First-principles data

With LDA, we obtain for Mg3Zn2S3Se2 [R3m] a me* of 0.16 m_0.
With GGA-PBE, we obtain for spinel LiTi2O4 [No. 227] ((001) in-plane biaxial strain of +1.5%) an atomic volume of 10.9 Å3/atom. In the lab, unstrained LiTi2O4 (Fd-3m) shows a volume of 10.55 Å³/atom (diffraction).